Calculated properties

compound	space group	case	theory	remark	result	measured
HfV₂	I4₁/amd	nonmagnetic calculation	DFT-r2SCAN	-	calculated E_gap 0.00 eV	HfV2 (C15 Laves (MgCu2 type), Fd-3m): band gap = 0 eV (a metal, no gap)
Co6ZnAl	P4/mmm	-	DFT-r2SCAN	-	mean atomic volume 11.3 A^3/atom	-
ZnCrTiSe3S	Cmcm	-	r²SCAN+rVV10	-	total magnetic moment per atom 0.50 Bohr magnetons per atom	-
Au₂O₅Pt₂Zr	Pm	-	DFT-r2SCAN	-	mean atomic volume 13.1 A^3/atom	-
ilmenite-type magnesium metasilicate	-	-	DFT-r2SCAN	-	mean atomic volume 8.8 A^3/atom	volume = 8.75 Å³/atom (diffraction)
Co₃NiY₆	Cm	-	DFT-r2SCAN	-	total magnetic moment per atom 0.00 Bohr magnetons per atom	-
chromium monotelluride	F4̄3m	-	DFT-r2SCAN	-	mean atomic volume 30.4 A^3/atom	CrTe (P63/mmc): volume = 21.31 Å³/atom (diffraction)
ordered Ba₁.₅Ca₀.₅SiO₄	P3̄m1	-	DFT-r2SCAN	-	mean atomic volume 15.3 A^3/atom	-
COZn₄	P1	-	DFT-r2SCAN	-	density ρ 5.89 g/cm³; decomposition energy ΔEd (compound minus competing phases) 86 meV per atom; E_coh 3.18 eV atom⁻¹; DOS(EF) 0.14 per eV per atom	-
InGaV2O6	Pna21	-	r²SCAN+U	-	maximum local magnetic moment 1.50 μ_B; magnetic energy difference ΔE = E_other − EFM (lowest-energy other order) -15 meV per magnetic atom	-
SrCoGe	I41md	-	DFT-r2SCAN	-	bulk modulus B 55 GPa	-
BiAsS3	P21/m	-	r²SCAN+rVV10	-	calculated Eg (direct) 1.10 eV	-
W5RuCd	P4/nmm	-	DFT-r2SCAN	-	mean atomic volume 16.2 A^3/atom	-
Ba₄CaGe	P4/nmm	-	DFT-r2SCAN	-	formation energy from the elements -0.25 eV atom⁻¹	-
iron(II) titanate	P1̄	-	r²SCAN+U	-	total magnetic moment per atom 0.00 Bohr magnetons per atom	-
Co₃Ge₄La₄Rh	P4̄2m	-	DFT-r2SCAN	-	maximum local magnetic moment 1.54 μ_B; μ0M 0.04 T; modulus of the electron spin polarization P(EF) 7 %; magnetic energy difference ΔE = E_other − EFM (lowest-energy other order) -25 meV per magnetic atom	-
AsBaFe₃O₇	R3̄m	-	r²SCAN+U	-	shear modulus G 20 GPa; Young's modulus E 54 GPa	-
C₄CoCuN₄S₄	P2/m	-	r²SCAN+rVV10	-	mean atomic volume 15.6 A^3/atom	-
NiPt₂Sc	P4/mmm	-	DFT-r2SCAN	-	formation energy from the elements -0.94 eV atom⁻¹	-
Ca₃Se₂Te	Fddd	-	DFT-r2SCAN	-	calculated E_gap 2.20 eV	-
AlBMnO₅	P1̄	-	r²SCAN+U	-	mean atomic volume 8.4 A^3/atom	-
BaInNiO₄	P1̄	-	r²SCAN+U	-	formation energy from the elements -1.91 eV atom⁻¹	-
ZnRh2SiS6	P21/c	-	r²SCAN+rVV10	-	mean atomic volume 18.1 A^3/atom	-
O₂ScSr	R3̄m	-	DFT-r2SCAN	-	total magnetic moment per atom 0.00 Bohr magnetons per atom	-
InIr2O6	P21/m	-	DFT-r2SCAN	-	total magnetic moment per atom 0.00 Bohr magnetons per atom	-
Fe2CuGe	P4/mmm	-	DFT-r2SCAN	the magnetic order is undecided	maximum local magnetic moment 2.78 μ_B; μ0M 1.23 T; modulus of the electron spin polarization P(EF) 9 %; magnetic energy difference ΔE = E_other − EFM (lowest-energy other order) 0.0 meV per magnetic atom	-
BiCuInSe4	P3m1	-	r²SCAN+rVV10	-	density ρ 6.70 g/cm³; decomposition energy ΔEd (compound minus competing phases) 19 meV per atom; E_coh 3.32 eV atom⁻¹; DOS(EF) 0.13 per eV per atom	-
PSr₄Ta	P2₁/m	-	DFT-r2SCAN	-	mean atomic volume 41.5 A^3/atom	-
EuPtTe₅Ti	Cm	-	DFT-r2SCAN	the magnetic order is undecided	maximum local magnetic moment 6.90 μ_B; μ0M 0.32 T; modulus of the electron spin polarization P(EF) 78 %; magnetic energy difference ΔE = E_other − EFM (lowest-energy other order) 0.0 meV per magnetic atom	-
GeS₄Zn₂	I4̄	-	G0W0 with the Wannier-Mott model (from r²SCAN)	with the binding by the Wannier-Mott model	calculated Eg^opt (G0W0+BSE) 3.46 eV; G0W0-BSE energy of the first direct exciton 3.46 eV	-
C₂Mn₄Mo	P2₁	-	DFT-r2SCAN	-	density ρ 6.90 g/cm³; decomposition energy ΔEd (compound minus competing phases) 65 meV per atom; E_coh 4.86 eV atom⁻¹; DOS(EF) 0.51 per eV per atom	-
C₃F₁₈LiP	R3	-	r²SCAN+rVV10	-	density ρ 2.38 g/cm³; E_coh 4.24 eV atom⁻¹	-